DFT results

At the DFT-LDA level, ordered Ge$_{0.2}$Si$_{0.8}$ in I4$_{1}$/amd, #141 shows a volume of 20.2 Å³ per atom.
According to r2SCAN+D3(BJ), Hf$_{2}$Sn$_{3}$S$_{4}$Se$_{6}$ in P3m1, #156 (-0.75% biaxial strain in the (0001) plane) has a lattice constant a of 3.707 Å, a lattice constant c of 30.66 Å, a density of 5.988 g/cm³, a mean distance to the nearest neighbour of 2.624 Å, a shortest distance from Hf to its first shell of neighbours of 2.554 Å and a longest distance from Hf to its first shell of neighbours of 2.654 Å.
At the DFT (PBEsol) level, Ti$_{5}$Co$_{4}$Pt in P4/mmm, #123 shows a volume of 13.2 Å³ per atom.
According to MACE-MPA-0 (machine-learned potential), RhAu$_{3}$Cu$_{4}$ in I4/mmm, #139 has a shear modulus (Hill average) of 44.56 GPa, a Young's modulus (Hill average) of 120.9 GPa, an elastic constant C11 of 194.1 GPa, an elastic constant C12 of 111.9 GPa, an elastic constant C13 of 127.2 GPa and an elastic constant C33 of 153.0 GPa.
According to r2SCAN meta-GGA, RuCu$_{3}$Al$_{8}$ in C222, #21 has a lattice constant a of 4.901 Å, a lattice constant b of 8.438 Å, a lattice constant c of 8.543 Å, a density of 4.771 g/cm³, a mean distance to the nearest neighbour of 2.514 Å and a shortest distance from Cu to its first shell of neighbours of 2.451 Å.
At the r2SCAN meta-GGA level, ordered Sn$_{0.5}$Ge$_{0.5}$Pb$_{2}$ in P-3m1, #164 shows a volume of 37.3 Å³ per atom.
According to MACE-MPA-0 (machine-learned potential), Cd4HgSe5 in I-4 has a formation energy of -0.55 eV per atom.
According to DFT (PBEsol), Ni$_{2}$Pd$_{2}$Sn$_{3}$ in Amm2, #38 (remark: without LO-TO splitting) has a highest zone-center phonon frequency of 227 cm⁻¹.
According to r2SCAN meta-GGA, VFeCoNi in Pmmm, #47 (on the lattice of VFeCoAg) (remark: doubtful: it relaxed to a cell whose proportions differ from the given one's by over 8%) has a density of states within about 0.2 eV of the Fermi level of 0.586 states/eV per atom, a mean Fermi velocity of 2.987 10⁵ m/s, a spin polarisation near the Fermi level of -80.63 %, a largest spin moment on one atom of 2.898 μB and an orbital moment of the most magnetic element of 0.057 μB.
According to HSE06+D3(BJ), C$_{8}$H$_{8}$BrNO$_{2}$ in P2$_{1}$, #4 has a calculated smallest direct gap of 3.510 eV.
At the HSE06+D3 level, In$_{4}$Ga$_{2}$Se$_{5}$S in P3m1, #156 (at 8 GPa) shows a mean electron effective mass of 0.32 electron masses.
According to HSE06 hybrid DFT, Sn$_{5}$C$_{4}$O in Immm, #71 has a volume of 13.7 Å³ per atom.
According to HSE06+D3, Sn$_{2}$As$_{2}$Se$_{5}$ in P-3m1, #164 has a lattice constant a of 3.929 Å, a lattice constant c of 16.42 Å, a density of 5.917 g/cm³, a mean distance to the nearest neighbour of 2.773 Å, a shortest distance from Sn to its first shell of neighbours of 2.911 Å and a longest distance from Sn to its first shell of neighbours of 2.945 Å.
At the B3LYP level, TiSiC$_{2}$ in P6$_{3}$mc, #186 shows a calculated band gap of 2.47 eV.
At the PET-OMAD-S (machine-learned potential) level, Pb$_{5}$ZnSTe$_{5}$ in P3m1, #156 shows a volume of 39.0 Å³ per atom.
Experimentally, Sn0.25Ge0.75S (Pnma) has a smallest direct gap of 1.43 eV (nanostructure, diffuse reflectance). At the HSE06 hybrid DFT level, ordered Sn$_{0.25}$Ge$_{0.75}$S in R-3m, #166 (on the lattice of SnGe3Se4) shows a calculated smallest direct gap of 0.338 eV.
At the HSEsol level, AuAg$_{4}$In in Cmmm, #65 shows a volume of 17.5 Å³ per atom.
At the PET-MAD-S 1.6+D3(BJ) (machine-learned potential) level, spinel cadmium gallate in Fd-3m, #227 (at 4 GPa) shows a volume of 11.1 Å³ per atom.
At the r2SCAN meta-GGA level, Cr$_{2}$CoGe in F-43m, #216 (remark: doubtful) shows a formation energy of -0.03 eV per atom.
At the r2SCAN+rVV10 level, VSn$_{2}$PtS$_{8}$ in P-3m1, #164 shows a largest spin moment on one atom of 1.349 μB.
As measured, SbO2 (Pna21) has a volume of 12.90 Å³/atom (diffraction). According to r2SCAN meta-GGA, SbO$_{2}$ (diantimony tetroxide) in I4$_{1}$/amd, #141 has a volume of 15.3 Å³ per atom.
At the HSE06 hybrid DFT level, Sn$_{3}$PbO$_{8}$ in Pm, #6 (+1% biaxial strain in the (001) plane) shows an onset of strong absorption (10 per μm) of 3.144 eV, a reflectance at 589 nm of 15.77 %, a refractive index at 589 nm of 2.317, an extinction coefficient at 589 nm of 0.033, a refractive index at 193 nm of 2.125 and an extinction coefficient at 193 nm of 0.639.
At the DFT (PBEsol) level, GaB$_{4}$AsSb$_{4}$ in Cm, #8 shows a density of states within about 0.2 eV of the Fermi level of 0.049 states/eV per atom.
At the DFT (PBEsol) level, Fe$_{4}$PtNi$_{3}$ in C2/m, #12 shows a mean distance from the Ni site to its 12 nearest neighbours of 2.521 Å.
According to r2SCAN meta-GGA, Ag$_{2}$Cu$_{3}$CoSn$_{2}$ in Pm, #6 has a shortest distance from Ag to its first shell of neighbours of 2.653 Å and a longest distance from Ag to its first shell of neighbours of 3.156 Å.
At the DFT (PBEsol) level, Zn3MnO4 in Pmmm shows a net magnetic moment of 0.00 μB per atom.
At the r2SCAN meta-GGA level, ZnWN$_{2}$ in P6$_{3}$mc, #186 (at 5 GPa) shows a lattice constant a of 2.904 Å, a lattice constant c of 11.43 Å, a density of 11.03 g/cm³, a mean distance to the nearest neighbour of 1.981 Å, a shortest distance from W to its first shell of neighbours of 2.072 Å and a longest distance from W to its first shell of neighbours of 2.148 Å.
According to DFT (PBEsol), In$_{5}$BP$_{4}$Sb$_{2}$ in Cm, #8 has a density of states within about 0.4 eV of the Fermi level of 0.095 states/eV per atom.
According to LAK, V$_{5}$Ru$_{4}$Pt in P4/mmm, #123 has a density of states within about 0.2 eV of the Fermi level of 0.878 states/eV per atom, a spin polarisation near the Fermi level of 64.40 % and a largest spin moment on one atom of 1.565 μB.
At the DFT (PBEsol) level, HgSnBi$_{2}$ in P4/mmm, #123 (remark: doubtful) shows a density of states within about 0.2 eV of the Fermi level of 0.566 states/eV per atom and a mean Fermi velocity of 8.703 10⁵ m/s.
According to HSEsol, Pd$_{3}$Ni$_{3}$Ag$_{2}$AuSn$_{6}$ in R3, #146 (+2% biaxial strain in the (10-10) plane) has a calculated band gap of 0.00 eV.
At the HISS level, CaNiPt3S5O3 in Cm (remark: not the ground state) shows a net magnetic moment of 0.15 μB per atom.